At the HSE06+D3(BJ) level, a sheet of Sb6S4Se2Te3 (Cm) (1 ML) (remark: doubtful) shows an E_vac − E_CBM of 4.25 eV.
At the PBEsol level, Sr4Sb2O (100) (I4mm) (4.9 Å thick) shows a valence band maximum below the vacuum level of 2.52 eV.
At the MS0 level, SnFr2I4 (100) (I4/mmm) (6.1 Å thick) shows an E_vac − E_CBM of 3.04 eV.
At the LDA level, GaRh3 (100) (I4/mmm) (5.7 Å thick) shows a N(E) within ~0.2 eV of EF of 1.217 states/eV per atom.
According to PBEsol+DMFT, the neutral point defect V_N (site 1 of 6) in W2Ta3TiN6 (P3m1) (48-atom simulation cell) has a largest paramagnetic-state d-shell local moment at long times of 0.199 μB and a largest instantaneous d-shell magnetic moment of 1.438 μB.
According to PBEsol, PbSbO2I (P2_1/m) has a formation energy per atom of -1.19 eV atom⁻¹.
According to r2SCAN, ZrRb2Br6 (Fm-3m) has an atomic volume of 34.7 A^3/atom.
According to PBEsol, Au2Ba5O8 (I4/mmm) has an atomic volume of 17.2 A^3/atom.
At the PET-OMat-S (machine-learned potential) level, the point defect Te_S (site 6 of 6) in Hg3Cd4S6Se (P1) (site fraction 1/12) shows a substitutional energy of 0.33 eV.
At the r2SCAN level, the point defect Al_Zn in ZnCd2S2Se (Cm) (site fraction 1/5) shows a lattice parameter along the a axis of 7.196 Å, a b-axis length of 12.27 Å, a c-axis lattice parameter of 4.113 Å, an average distance from the dopant site to its 4 nearest neighbors of 2.348 Å and a relative change in mean atomic volume of 1.349 %.
In experiments on bulk LiO (P63/mmc), the optical gap is 3.0 eV (powder, 295 K, UV/Vis diffuse reflectance). According to HSE12, LiO (11-20) (P-6m2) (9.3 Å thick) has a calculated lowest direct band-gap energy E_dir of 4.398 eV.
According to r2SCAN, Rh2CeB2C (100) (I4/mmm) (7.6 Å thick) has a surface energy per unit area of 2.15 J m-2.